Calculated properties

DFT-r2SCAN gives trigonal ZrTaCSn (No. 156) (P3m1-type order, 33% pairs of dissimilar atoms) (remark: doubtful) an energy relative to the P-3m1 order of 4.394 meV/atom.
DFT-PBEsol gives tetragonal Ba2WCuO6 (No. 139) (biaxial ε_∥ = -1%, (001) plane) a volume of 13 Å³/atom. Measurements on unstrained Ba2WCuO6 (I4/m) find a volume of 13.37 Å³/atom (diffraction).
PET-OMAD-S (machine-learned potential) predicts that Nb5B6 (Cmmm) has a volume of 11 Å³/atom.
HSEsol predicts that CO2 (Pa-3) (at 1 GPa) has a calculated smallest direct gap of 8.595 eV.
DFT-PBEsol predicts that monoclinic Ni3Si4 (No. 12) has a volume of 12 Å³/atom.
DFT-r2SCAN gives orthorhombic Mn2Ni4PtPd (No. 47) ((001) biaxial strain, ε_∥ = +2.25%, ε_⊥ = 0) a calculated band gap of 0.0 eV.
DFT-HSE06 predicts that cubic La2Si2O7 (lanthanum pyrosilicate) (No. 227) has a calculated smallest direct gap of 5.781 eV.
DFT-HSE06 predicts that delafossite RhPdO2 (uniaxially strained by -2.4% along [0001], zero transverse strain) has a calculated band gap of 0.0 eV. In the lab, unstrained RhPdO2 (R-3m) shows a band gap of 0 eV (metallic, no gap).